Simulation summary

alpha-cristobalite SiO2 by HSE06@PBE → calculated smallest direct gap 7.408 eV; vs experimental value: SiO2 (P42/mnm): optical gap = 8.75 eV (single crystal, 290 K, optical absorption threshold)
CdZnSe2 in P3m1, no. 156, (11-20) face, 8.3 Å thick film by DFT (PBE) → calculated smallest direct gap 1.812 eV; vs experimental value: bulk CdZnSe2 (alloy, F-43m): band gap = 2.1 eV (experimental value quoted from Adachi's 2009 compilation)